Simulation summary

Task: estimate the DFT (PBEsol) result for SiC (P3m1).
Answer: D(E) averaged from about 0.2 eV below to about 0.2 eV above E<sub>F</sub> 0.314 states/eV per atom

Q: What does GW (G0W0 from PBE) give for GeSiO<sub>4</sub> (I-4) (+2.25% biaxial strain parallel to (001))?
A: The calculated band gap is 7.46 eV.

Q: What does PET-OMat-S (machine-learned potential) give for ZrTiSiGe (Pmm2) (-1.5% uniaxial deformation along [100])?
A: The volume is 17.3 A^3/atom.

Q: What does DFT (PBEsol) give for half-Heusler ScPdSb?
A: The lowest optical phonon frequency at Γ (imaginary shown as negative) is 174.7 cm⁻¹.

When Pt2Si (α, ZrH2 type, I4/mmm) at ambient pressure is measured, the density is 15.196 g/cm³ (at 34 at.% Si, X-ray density).
Task: estimate the DFT (PBEsol) result for Pt<sub>2</sub>Si (P6<sub>3</sub>/mmc) (at 16 gigapascals).
Answer: lattice constant a 4.078 Å, c 5.638 Å, density ρ 17.10 g cm⁻³ and average nearest-neighbor distance ⟨d<sub>NN</sub>⟩ 2.485 Å

Q: What does PBE+U give for Ca<sub>3</sub>MnVO<sub>6</sub> (R-3c)?
A: The maximum local spin moment is 4.540 Bohr magnetons.

Task: estimate the SevenNet-0 (machine-learned potential) result for Sn<sub>3</sub>Ge<sub>4</sub>C (P3m1) (-1.5% biaxial strain parallel to (10-10)).
Answer: volume 23.8 A^3/atom

Experiment gives NaH (Fm-3m) a highest zone-centre phonon of 500.3 cm⁻¹ (powder, zone-centre TO phonon).
Task: estimate the DFT (PBE) result for rock-salt NaH (remark: doubtful; without LO-TO splitting).
Answer: highest Γ-point phonon frequency 535 cm⁻¹

Q: What does DFT (PBE) give for Nb4Cr2Ga5 (Ibam)?
A: The net magnetic moment μ is 0.00 μB/atom.

Task: estimate the DFT (PBE) result for MgSn<sub>2</sub>ZnO<sub>4</sub> (Pmmm) (same cell size and shape as MgCd<sub>2</sub>ZnO<sub>4</sub>).
Answer: D(E) averaged from about 0.2 eV below to about 0.2 eV above E<sub>F</sub> 0.283 states/eV per atom

Task: estimate the RPBE result for TaNbFe<sub>4</sub>In<sub>2</sub> (R-3m) (remark: doubtful).
Answer: D(E) averaged from about 0.2 eV below to about 0.2 eV above E<sub>F</sub> 0.182 states/eV per atom

Q: What does DFT (PBEsol) give for Zr<sub>5</sub>Sn<sub>3</sub>Se (P6<sub>3</sub>/mcm) (+1.6% biaxial strain parallel to (0001))?
A: The D(E) averaged from about 0.4 eV below to about 0.4 eV above E<sub>F</sub> is 0.481 states/eV per atom, the E<sub>strained</sub> − E<sub>unstrained</sub> is 9.016 meV per atom and the mean biaxial stress (tension positive) is 4.213 GPa.